According to PET-OMat-S (machine-learned potential), Hf2Ta2NbCN4 (space group Cm) has a Debye temperature derived from elastic moduli of 446.3 K.

At the RPBE level, C substituting for N (site 1 of 6) in In5AlN6 (space group P3m1) (1 in 18) (remark: doubtful) shows a M_tot per cell of 0.141 Bohr magnetons and a largest local spin magnetic moment μ_spin of 0.031 Bohr magnetons.

At the DFT-PBEsol level, the (010) face of Cu2CdSnO4 (space group C2/m) (film thickness 8.1 Å) shows an electron work function of 4.8 eV.

At the PW91 level, the (010) face of SnGeSeTe (space group R3m) (film thickness 8.4 Å) (remark: doubtful: it includes the strain energy of another functional's geometry) shows a surface energy per unit area of 0.2 J/m^2.

At the r²SCAN+rVV10 level, the (001) surface of NiCu (space group C2/m) (8.4 Å film) shows a computed energy gap of 0.0 eV.

At the DFT-PBEsol level, the (11-20) face of AsP (space group R3m) (film thickness 12.7 Å) shows a mean distance to the closest neighbouring atom of 2.332 Å, a geometric slab thickness excluding atomic radii of 10.76 Å and a closest atom–atom distance of 2.267 Å.

At the r²SCAN+rVV10 level, an isolated sheet of MnPSe3 (space group R-3) (1 ML) (remark: not the ground state) shows a magnetic moment per atom of 1.0 μB/atom.

At the DFT (r2SCAN) level, the (100) face of Co2NiSi6 (space group I4/mmm) (film thickness 7.5 Å) shows an electronic density of states near the Fermi level (within about 0.2 eV) of 0.527 states/eV per atom.

At the PET-OMat-S (machine-learned potential) level, AlCu (space group P4/mmm) shows a volume per atom of 13 Å3/atom. As measured, AlCu (C2/m) has a volume of 14.03 Å³/atom (diffraction).

At the DFT-PBE level, the (010) surface of Pt2GeSi (space group Pmc21) (6.1 Å film) shows a surface energy per unit area of 1.6 J/m^2.

According to DFT (r2SCAN), AuAg2 (space group P-3m1) has an electronic density of states near the Fermi level (within about 0.2 eV) of 0.263 states/eV per atom and a mean magnitude of the group velocity on the Fermi surface of 13.49 10⁵ m/s.

According to DFT-PBE, Sc(Ta) in Hf2TaWC3 (space group R3m) (1 of 4 replaced) has an a of 3.200 Å, a lattice constant c of 30.76 Å, a ⟨d⟩ from the doped site to its 6 NNs of 2.284 Å and a relative variation of the volume per atom of 0.812 %.

At the SCAN level, the (110) face of RbNaClI (space group P4mm) (film thickness 6.5 Å) (remark: doubtful: it includes the strain energy of another functional's geometry) shows a surface energy per unit area of 0.1 J/m^2.

At the DFT-PBE level, Ti(Zr) in WC-type ZrTe (25% Ti substitution) shows an a of 3.772 Å, a lattice constant c of 3.834 Å, a ⟨d⟩ from the doped site to its 6 NNs of 2.878 Å and a relative variation of the volume per atom of -2.589 %.

According to DFT-PBE, As substituting for Se in Cd3SeTe2 (space group Cm) (1 in 5) (remark: doubtful) has a M_tot per cell of 0.144 Bohr magnetons and a largest local spin magnetic moment μ_spin of 0.020 Bohr magnetons.

At the DFT-PBE level, an isolated sheet of Hf2Sn2SeS3Te4 shows an electron work function of 5.5 eV.

At the DFT-PBE level, Hf3Ge2 (space group P4/mbm) shows an electronic density of states near the Fermi level (within about 0.2 eV) of 0.681 states/eV per atom.

According to PBE+D3(BJ), Si(Ga) (site 2 of 2) in epsilon-GaSe (1 of 16 replaced) (remark: doubtful) has a ΔE_sub of 1.6 eV.

According to DFT-PBE, CuTiSn (space group P63mc) has an a of 4.420 Å, a lattice constant c of 6.073 Å, a ρ of 7.439 g/cm3, a mean distance to the closest neighbouring atom of 2.663 Å and a closest atom–atom distance of 2.565 Å. As measured, it has a = 4.397, c = 6.017 Å (powder).

According to DFT-PBE, the (110) face of rock salt NiH (film thickness 5.3 Å) has an electron work function of 4.6 eV.

At the optB88-vdW level, NbMoS4 (space group P-6m2) (ε_biaxial = +3%, strain plane (0001)) shows an electronic density of states near the Fermi level (within about 0.4 eV) of 0.379 states/eV per atom.

According to DFT-PBE, the (11-20) face of CdZnSe2 (space group R3m) (film thickness 8.4 Å) has a surface energy per unit area of 0.2 J/m^2.

According to DFT-PBE, YLuAl2O6 (space group R32) has an electron effective mass m* of 1.49 mₑ.

According to DFT (r2SCAN), Na2BrF (space group P4/mmm) has an electron effective mass m* of 0.43 mₑ.